Comparing methods with experiment: volume

### ErBi2O4Cl (P4/mmm)
| source | value | notes |
|---|---|---|
| PBE | 17.06 Å³/atom | calculated |
| PBEsol | 16.22 Å³/atom | calculated |
| HSE06 | 16.5 Å³/atom | calculated |
| lab | 16.37 Å³/atom | diffraction |

### C2H7N (P21/c)
| source | value | notes |
|---|---|---|
| r²SCAN+rVV10 | 7.14 Å³/atom | calculated |
| lab | 8.25 Å³/atom | 180 K, diffraction |

### C8H4N2S2 (P21/c)
| source | value | notes |
|---|---|---|
| r²SCAN+rVV10 | 11.24 Å³/atom | calculated |
| rVV10 | 11.49 Å³/atom | calculated |
| r²SCAN+D3(BJ) | 11.49 Å³/atom | calculated |
| lab | 11.69 Å³/atom | 153 K, diffraction |

### C5H3O5N3 (Pna21)
| source | value | notes |
|---|---|---|
| r²SCAN+rVV10 | 9.87 Å³/atom | calculated |
| lab | 10.66 Å³/atom | 298 K, diffraction |

### C3H8NO6PZn (P21/c)
| source | value | notes |
|---|---|---|
| r²SCAN+rVV10 | 8.88 Å³/atom | calculated |
| lab | 9.24 Å³/atom | 297 K, diffraction |

### sarcopside Fe3(PO4)2 (P21/c)
| source | value | notes |
|---|---|---|
| r²SCAN+U | 11.68 Å³/atom | calculated |
| PBE+U | 12.11 Å³/atom | calculated |
| HSE06 | 11.7 Å³/atom | calculated |
| lab | 11.52 Å³/atom | 60 K, diffraction |
| lab | 11.48 Å³/atom | 10 K, diffraction |

### MgZn2-type ScRe2
| source | value | notes |
|---|---|---|
| r2SCAN | 17.13 Å³/atom | calculated |
| PBEsol | 16.86 Å³/atom | calculated |
| PBE | 17.36 Å³/atom | calculated |
| lab | 17.23 Å³/atom | diffraction |

### SbSBr (Pnma)
| source | value | notes |
|---|---|---|
| PBEsol | 26.2 Å³/atom | calculated |
| r2SCAN | 28.33 Å³/atom | calculated |
| PBE0 | 29.61 Å³/atom | calculated |
| lab | 26.01 Å³/atom | diffraction |

### C10H6Cl3NO2S (P-1)
| source | value | notes |
|---|---|---|
| r²SCAN+rVV10 | 12.17 Å³/atom | calculated |
| lab | 13.10 Å³/atom | 299 K, diffraction |

### inverse perovskite Ba3PbO
| source | value | notes |
|---|---|---|
| PBEsol | 31.99 Å³/atom | calculated |
| PBE | 33.97 Å³/atom | calculated |
| LDA | 30.87 Å³/atom | calculated |
| lab | 32.54 Å³/atom | diffraction |

### CaS2O3·6H2O (P-1)
| source | value | notes |
|---|---|---|
| r²SCAN+rVV10 | 9.09 Å³/atom | calculated |
| lab | 9.61 Å³/atom | 293 K, diffraction |

### C6H16Cl2N12O (Cmc21)
| source | value | notes |
|---|---|---|
| r²SCAN+rVV10 | 9.24 Å³/atom | calculated |
| r²SCAN+D4 | 9.38 Å³/atom | calculated |
| lab | 9.78 Å³/atom | 210 K, diffraction |